{"compound": "Cd6Te4SSe", "space_group": "#8", "method": "HSE", "calculated energy gap [eV]": 1.58}
{"compound": "Cu4TlS3", "space_group": "#123", "method": "LDA", "mean density of states in a window of roughly ±0.2 eV centred on EF [states/eV per atom]": 0.436}
{"compound": "SnIn2TeO8", "space_group": "#65", "system": "pressurized to 4 GPa", "method": "GGA-PBEsol", "volume [Å³ per atom]": 12.2}
{"compound": "TaO2", "space_group": "P42/mnm", "system": "on the lattice of VO2", "lab value": "TaO2 (P42/mnm): band gap = 0.3 eV (film, spectroscopic ellipsometry)", "method": "SCAN+rVV10", "calculated energy gap [eV]": 0.00}
{"compound": "Ge2BiGaSe5", "space_group": "Cm", "method": "TASK", "harmonic average of the effective mass of holes over crystal directions [m0]": 0.400}
{"compound": "PbSn4Si3", "space_group": "#160", "system": "lattice parameters set to Sn4GeSi3 values", "method": "GGA-PBEsol", "lowest q = 0 optical phonon frequency ν_opt (minus sign if imaginary) [cm^-1]": 18.51}
{"compound": "La2CaSiO6", "space_group": "#148", "method": "r²SCAN", "εs": 23.9}
{"compound": "Nb5TaSi2", "space_group": "#115", "method": "r²SCAN", "mean density of states in a window of roughly ±0.4 eV centred on EF [states/eV per atom]": 0.990, "largest normal-mode wavenumber at the simulation cell's Brillouin-zone center [cm^-1]": 267.8, "ΔE_mix vs. Pm-3n Nb3Si and Pm-3n Ta3Si [meV per atom]": 0.410}
{"compound": "2H-AlAgO2", "lab value": "AlAgO2 (Pna21): optical gap = 2.8 eV (give or take 0.1, at an unstated temperature, by diffuse reflectance, on a powder)", "method": "QSGW", "calculated energy gap [eV]": 3.73}
{"compound": "Zn4ScLa", "space_group": "#191", "method": "HSE", "calculated energy gap [eV]": 0.00}
{"compound": "BiZn2SbO6", "space_group": "#148", "method": "HISS", "calculated minimum direct band gap [eV]": 4.422}
{"compound": "Ga4Al", "space_group": "C2/m", "method": "PET-MAD-S 1.6 (machine-learned potential)", "remark": "without LO-TO splitting", "highest Γ-point phonon frequency [cm^-1]": 184}
{"compound": "Cs2Pb2BrCl5", "space_group": "Cm", "method": "r2SCAN+rVV10", "calculated minimum direct band gap [eV]": 3.529}
{"compound": "CrB4", "space_group": "#71", "lab value": "a = 2.866, b = 4.744, c = 5.477 Å (diffraction, on the paper's own axes); CrB4 (Pnnm): density = 4.25 g/cm³ (theoretical density)", "method": "r²SCAN", "lattice parameter a [Å]": 2.849, "cell parameter along the b axis [Å]": 4.732, "c lattice constant [Å]": 5.461, "volumetric mass density [g/cm3]": 4.297, "nearest-neighbor distance averaged over all atoms [Å]": 1.796}
{"compound": "Ga4Ti2Lu", "space_group": "#139", "system": "+3.6% axial strain along [001] at fixed cross-section", "method": "vdW-DF-cx", "mean density of states in a window of roughly ±0.2 eV centred on EF [states/eV per atom]": 0.874}
{"compound": "YBS3", "space_group": "#12", "method": "r2SCAN+D3(BJ)-ATM+SOC", "volume [Å³ per atom]": 18.0}
{"compound": "CuNb", "space_group": "#59", "method": "r²SCAN", "volume [Å³ per atom]": 15.1}
{"compound": "B19 MoIr", "space_group": "Pmma", "system": "+2% biaxial strain in the (001) plane", "lab value": "unstrained MoIr (Pmma): volume = 14.64 Å³/atom (diffraction)", "method": "r²SCAN", "volume [Å³ per atom]": 15.1}
{"compound": "PtBaAs2", "space_group": "#10", "method": "GGA-PBEsol", "lowest q = 0 optical phonon frequency ν_opt (minus sign if imaginary) [cm^-1]": 76.20, "electron-phonon coupling constant λ": 0.176, "electronic mean free path at T = 300 K [nm]": 19.02}
{"compound": "Sn2ZrS3Se3", "space_group": "#156", "method": "PET-OMat-S+D3(BJ) (machine-learned potential)", "bulk elastic modulus [GPa]": 34}
{"compound": "AgPd", "space_group": "#59", "method": "HSE", "formation energy per atom [eV atom⁻¹]": -0.10}
{"compound": "AuNi4", "space_group": "#166", "system": "pressurized to 2 GPa", "method": "r²SCAN", "lowest q = 0 optical phonon frequency ν_opt (minus sign if imaginary) [cm^-1]": 55.57}
{"compound": "Mn", "space_group": "#225", "method": "PBEsol+DMFT", "maximum PM-phase persistent d-shell moment [μB]": 0.591, "largest equal-time local magnetic moment of any d shell [μB]": 2.115, "mass enhancement m*/m": 1.774}
{"compound": "NiNb5", "space_group": "#65", "system": "pressurized to 15 GPa", "method": "r²SCAN", "mean density of states in a window of roughly ±0.2 eV centred on EF [states/eV per atom]": 0.871}
{"compound": "AlLi2Ca3", "space_group": "#123", "method": "HSE", "remark": "doubtful: it includes the strain energy of another functional's geometry", "formation energy per atom [eV atom⁻¹]": -0.07}
{"compound": "CdBeSe2", "space_group": "#115", "system": "biaxially strained by +1% in the (001) plane", "method": "PET-MAD-S 1.6+D3(BJ) (machine-learned potential)", "energy difference ΔE with respect to the unstrained lattice [meV per atom]": 1.054, "average in-plane normal stress (+ tensile, − compressive) [GPa]": 0.758}
{"compound": "W2Sr3O9", "space_group": "#166", "method": "GGA-PBEsol", "formation energy per atom [eV atom⁻¹]": -2.76}
{"compound": "In4TlBr5", "space_group": "#71", "method": "HSE", "calculated energy gap [eV]": 2.06}
{"compound": "IrRuNb", "space_group": "#194", "method": "r²SCAN", "intrinsic resistivity at 300 K [micro-ohm cm]": 26.7}
{"compound": "chalcopyrite BeGeN2", "lab value": "BeGeN2 (Pmc21): band gap = 4.9 eV (powder, diffuse reflectance)", "method": "DD-RSH-CAM+SOC", "calculated minimum direct band gap [eV]": 5.294}
{"compound": "BiScF6", "space_group": "R-3", "method": "r²SCAN", "remark": "doubtful", "εs": 9.2}
{"compound": "tetragonal scheelite VBiO4", "space_group": "#88", "system": "biaxially strained by -3% in the (110) plane", "method": "HISS", "calculated minimum direct band gap [eV]": 3.669}